Calculations on InSe (C2/m) with HSE06+D3 yield an atomic volume of 28.2 Å³/atom. Calculations on Ca3Ti2O7 (Cmc21) (-0.75% biaxial strain in the (001) plane) with r2SCAN yield an atomic volume of 11.9 Å³/atom. Calculations on FeBiO3 (R3m) with PBEsol (remark: doubtful) yield an atomic volume of 11.8 Å³/atom. Experimentally, FeBiO3 (R3c) has a volume of 12.47 Å³/atom (295 K, diffraction). Calculations on CaSr2BN3 (P4/mmm) with BEEF-vdW yield an atomic volume of 17.1 Å³/atom. Calculations on L12 Cu3Pd with EAM (force field) yield an atomic volume of 12.7 Å³/atom. When it is measured, the volume is 12.56 Å³/atom (diffraction). Calculations on HfTiS2Se2 (P-3m1) (-1% biaxial strain in the (0001) plane) with r²SCAN+D3(BJ) yield an atomic volume of 21.6 Å³/atom. With rVV10, we obtain for V3Te4Se2 (P3m1) an atomic volume of 25.3 Å³/atom. Calculations on ordered Ru2Si0.5Ge0.5 (Pmc21) with HSEsol yield an atomic volume of 12.9 Å³/atom. Calculations on W (Fd-3m) (+0.75% biaxial strain in the (001) plane) with GFN1-xTB (tight binding) yield an atomic volume of 18.5 Å³/atom. In the lab, unstrained W (Im-3m) shows a volume of 15.85 Å³/atom (diffraction). Calculations on Al3Cr (I4/mmm) with PET-OMat-S (machine-learned potential) yield an atomic volume of 14.5 Å³/atom. With SCAN+rVV10, we obtain for NbScO4 (C2/c) an atomic volume of 10.9 Å³/atom. Calculations on SnPb3SSe3 (Cm) with r2SCAN yield an atomic volume of 28.2 Å³/atom. With optPBE-vdW, we obtain for Ga2Mo2C (P63/mmc) (-0.8% uniaxial strain along [0001]) an atomic volume of 14.8 Å³/atom. With vdW-DF3-opt2, we obtain for AsTe (Fm-3m) an atomic volume of 25.9 Å³/atom. With r2SCAN, we obtain for AgPtB (P-3m1) an atomic volume of 13.4 Å³/atom. With r2SCAN, we obtain for Ge4Si5C3 (P3m1) an atomic volume of 15.9 Å³/atom. With r²SCAN+D3(BJ)-ATM, we obtain for CTe2 (P42/mnm) (at 1.5 GPa) an atomic volume of 32.0 Å³/atom. With LDA, we obtain for SnSc3 (Pm-3m) an atomic volume of 21.0 Å³/atom. With PET-MAD-S 1.6+D3(BJ) (machine-learned potential), we obtain for C23H6F10O2S2 (P-1) (remark: doubtful: the cell isn't fully relaxed) an atomic volume of 11.5 Å³/atom. In the lab, C23H6F10O2S2 (P-1) shows a volume of 12.06 Å³/atom (293 K, diffraction). With PBEsol, we obtain for IrTi2 (Fd-3m) (+2.4% biaxial strain in the (111) plane) an atomic volume of 16.3 Å³/atom. Calculations on C6H8As2O4S (P21/m) with rVV10 yield an atomic volume of 13.6 Å³/atom. Calculations on AgKO2 (Cmcm) with vdW-DF2 (remark: doubtful: it relaxed to a cell whose proportions differ from the given one's by over 8%) yield an atomic volume of 20.0 Å³/atom. With LDA, we obtain for K2NiF4-type Ca2GeO4 (I4/mmm) (+0.75% biaxial strain in the (001) plane) an atomic volume of 11.5 Å³/atom. In the lab, unstrained Ca2GeO4 (Pnma) shows a volume of 14.46 Å³/atom (295 K, diffraction). Calculations on FeC6Si2N6 (P-3m1) with r²SCAN+rVV10 yield an atomic volume of 15.1 Å³/atom. With r2SCAN, we obtain for PtScSi (I41md) an atomic volume of 18.1 Å³/atom. Calculations on AlIn3NAs3 (P3m1) (+2.4% biaxial strain in the (0001) plane) with PBEsol yield an atomic volume of 24.1 Å³/atom. With BEEF-vdW, we obtain for LaAgGe2Al (I-4m2) an atomic volume of 21.4 Å³/atom. With r²SCAN+D3(BJ), we obtain for W3TaS4Se4 (Imm2) an atomic volume of 19.6 Å³/atom. With HSE06, we obtain for BeNaKGeI6 (R3) an atomic volume of 42.9 Å³/atom. With r2SCAN, we obtain for ordered Hg0.75Zn0.25S0.5Te0.5 (P3m1) (-2.4% biaxial strain in the (0001) plane) an atomic volume of 28.1 Å³/atom. With PBEsol, we obtain for ZnSiO3 ilmenite (+3.6% uniaxial strain along [0001]) an atomic volume of 9.3 Å³/atom. Measurements on unstrained ZnSiO3 (C2/c) find a volume of 11.05 Å³/atom (diffraction). With optB88-vdW, we obtain for Ir6AgRh (P4/mmm) an atomic volume of 14.9 Å³/atom.